Calculated properties

NiCr₄InSe₈ in F4̄3m, +2.25% uniaxial strain along [001] by LDA (remark: doubtful) -> DOS near E_F (about ±0.4 eV) 0.481 states/eV per atom, near-E_F spin polarization 63.46 %, maximum site-projected spin moment 2.920 μ_B
perovskite RuYO₃ by TM -> DOS near E_F (about ±0.4 eV) 0.479 states/eV per atom, near-E_F spin polarization -50.41 %, maximum site-projected spin moment 0.751 μ_B; vs experiment: ordered moment 0.33 μB (for Ru, 1.7 K, neutron powder diffraction)